{"compound": "ordered Sn0.25Ge0.75O2", "space_group": "Immm, orthorhombic", "system": "+0.8% uniaxial strain along [010]", "method": "DFT-PBEsol", "theoretical band gap [eV]": 1.1}
{"compound": "YbMg2Sb2", "space_group": "P-3m1, trigonal", "system": "-0.75% biaxial strain in the (0001) plane", "method": "PET-OMat-S (machine-learned potential)", "remark": "doubtful: it relaxed to a cell whose proportions differ from the given one's by over 8%", "energy relative to the unstrained cell [meV/atom]": 0.827, "mean in-plane stress, positive in tension [GPa]": -0.650}
{"compound": "Fe", "space_group": "Fm-3m", "method": "DFT-PBEsol", "remark": "doubtful", "density of states within about 0.2 eV of the Fermi level [states/eV per atom]": 1.632, "mean Fermi velocity [10⁵ m/s]": 3.708, "shear modulus (Hill average) [GPa]": 193.0, "Young's modulus (Hill average) [GPa]": 481.7, "elastic constant C11 [GPa]": 471.9, "elastic constant C12 [GPa]": 241.3, "experiment": "Fe (Im-3m): shear modulus 82 GPa (polycrystal, electrolytic); Fe (bcc, Im-3m): Young's modulus 197 GPa"}
{"compound": "In2PN", "space_group": "P3m1, trigonal", "method": "PET-OMAD-S+D3(BJ) (machine-learned potential)", "volume [Å³ per atom]": 20}
{"compound": "PdRuSi", "space_group": "P-62m, hexagonal", "system": "+2% biaxial strain in the (0001) plane", "method": "DFT-PBE", "net moment [μB per atom]": 0.1}
{"compound": "Cs2SnBr3I3", "space_group": "Fmm2, orthorhombic", "system": "+0.75% biaxial strain in the (001) plane", "method": "DFT-HSE06", "theoretical smallest direct gap [eV]": 1.421, "experiment": "unstrained Cs2SnBr3I3 (cubic, Fm-3m): band gap 1.43 eV"}
{"compound": "GeSiAs2Cl2", "space_group": "C2, monoclinic", "system": "+2.25% biaxial strain in the (001) plane", "method": "PBE+D3", "volume [Å³ per atom]": 31}
{"compound": "ordered KCl0.5Br0.5", "space_group": "C2/m, monoclinic", "system": "+6.75% shear strain between [100] and [010]", "method": "PET-OMAD-S (machine-learned potential)", "energy relative to the unstrained cell [meV/atom]": 6.643, "shear stress [GPa]": 0.975}
{"compound": "SrCaRu2O6", "space_group": "Imm2, orthorhombic", "system": "-1% uniaxial strain along [100]", "method": "DFT-PBEsol", "net moment [μB per atom]": 0.4}
{"compound": "ordered PbS0.5Se0.5", "system": "ultrathin sheet, +2% biaxial strain in its plane", "method": "DFT-PBEsol", "ionization potential [eV]": 4.5}
{"compound": "Ta6Mo", "space_group": "C2/m, monoclinic", "system": "+3% uniaxial strain along [010]", "method": "DFT-PBEsol", "density of states within about 0.2 eV of the Fermi level [states/eV per atom]": 1.110, "energy relative to the unstrained cell [meV/atom]": 8.822, "uniaxial stress, positive in tension [GPa]": 5.476}
{"compound": "FeNiB2", "space_group": "Imma, orthorhombic", "method": "DFT-PBEsol", "density of states within about 0.2 eV of the Fermi level [states/eV per atom]": 0.426, "spin polarisation near the Fermi level [%]": -38.42, "largest spin moment on one atom [μB]": 0.806}
{"compound": "H4MnO2Br2", "space_group": "C2/m", "system": "+1% uniaxial strain along [010]", "method": "r2SCAN+rVV10", "remark": "not the ground state", "theoretical band gap [eV]": 2.9}
{"compound": "SnGeSi2O8", "space_group": "P2/m, monoclinic", "method": "DFT-PBE", "hole mass (harmonic mean over directions) [m_e]": 1.467, "energy relative to the Pmmm order [meV/atom]": -17.46}
{"compound": "Ba2TiSnO6", "space_group": "P4/mmm, tetragonal", "system": "+2% uniaxial strain along [001]", "method": "DFT-PBE", "lattice constant a [Å]": 5.765, "lattice constant c [Å]": 4.202, "density [g/cm³]": 6.387, "mean distance to the nearest neighbour [Å]": 2.197, "shortest distance from Ba to its first shell of neighbours [Å]": 2.883, "longest distance from Ba to its first shell of neighbours [Å]": 2.928}
{"compound": "Zn3Ga2O6", "space_group": "R3m, rhombohedral", "method": "PBE+D3(BJ)", "theoretical smallest direct gap [eV]": 0.884}
{"compound": "MgZn7O8", "space_group": "Pm", "system": "-0.8% uniaxial strain along [010]", "method": "PET-OMat-S (machine-learned potential)", "volume [Å³ per atom]": 12}
{"compound": "ScTaO4", "space_group": "I-4m2, tetragonal", "system": "+3% uniaxial strain along [100]", "method": "GW (G₀W₀@PBE)", "theoretical band gap [eV]": 4.1}
{"compound": "Ti2WNiSi4", "space_group": "Pm", "system": "-3% biaxial strain in the (100) plane", "method": "MACE-MPA-0 (machine-learned potential)", "energy relative to the unstrained cell [meV/atom]": 17.22, "mean in-plane stress, positive in tension [GPa]": -6.758}
{"compound": "GaTe", "system": "sheet, -1.2% biaxial strain in its plane", "method": "DFT-PBEsol", "theoretical band gap [eV]": 1.5}
{"compound": "HfGeSiO6", "space_group": "P2, monoclinic", "method": "DFT-PBE", "density [g/cm³]": 3.770, "mean distance to the nearest neighbour [Å]": 1.705, "lattice constant a [Å]": 5.359, "lattice constant b [Å]": 6.138, "lattice constant c [Å]": 5.652, "β of the conventional cell [°]": 117.3}
{"compound": "CoCu3", "space_group": "Cmmm, orthorhombic", "method": "SevenNet-0 (machine-learned potential)", "bulk modulus [GPa]": 147}
{"compound": "4H-SiC", "system": "+1% biaxial strain in the (11-20) plane", "method": "DFT-PBE", "theoretical band gap [eV]": 2.1, "experiment": "unstrained SiC (4H, P63mc): band gap 3.2 eV (scanning tunnelling spectroscopy)"}
{"compound": "ScInO3", "space_group": "R32, rhombohedral", "method": "SevenNet-0 (machine-learned potential)", "volume [Å³ per atom]": 13}
{"compound": "ZnSiN2", "space_group": "R-3m, rhombohedral", "system": "-3% biaxial strain in the (0001) plane", "method": "HSE06@PBE", "theoretical smallest direct gap [eV]": 4.519}
{"compound": "TiSnF8", "system": "ultrathin sheet, +1% biaxial strain in its plane", "method": "PET-MAD-S 1.6 (machine-learned potential)", "energy relative to the unstrained cell [meV/atom]": 2.225, "mean in-plane stress, positive in tension [N/m]": 1.085}
{"compound": "B2 CoGa", "space_group": "Pm-3m", "method": "RPBE", "remark": "without LO-TO splitting", "top optical phonon [cm⁻¹]": 221}
{"compound": "Sb4S3SeTe2", "system": "ultrathin sheet, +1% uniaxial strain along a shortest lattice vector", "method": "PET-OMat-S (machine-learned potential)", "energy relative to the unstrained cell [meV/atom]": 0.517, "uniaxial stress, positive in tension [N/m]": 0.537}
{"compound": "ordered PbSe0.5Te0.5", "space_group": "R3m, rhombohedral", "method": "DFT-PBE", "theoretical smallest direct gap [eV]": 1.127, "experiment": "PbSe0.5Te0.5 (alloy, Fm-3m): band gap 0.3 eV (300 K, optical gap)"}
{"compound": "ordered AgI0.75Cl0.25", "space_group": "Pm-3m, cubic", "method": "DFT-PBE", "bulk modulus [GPa]": 36}
{"compound": "YCuTe2", "space_group": "P3m1, trigonal", "system": "+2.4% biaxial strain in the (10-10) plane, other dimensions held", "method": "DFT-PBEsol", "mean distance to the nearest neighbour [Å]": 2.713, "shortest distance from Cu to its first shell of neighbours [Å]": 2.593, "longest distance from Cu to its first shell of neighbours [Å]": 2.639}
{"compound": "Al2PAs", "space_group": "Pm", "method": "RPBE", "remark": "doubtful: it includes the strain energy of another functional's geometry", "energy of formation [eV per atom]": -0.6}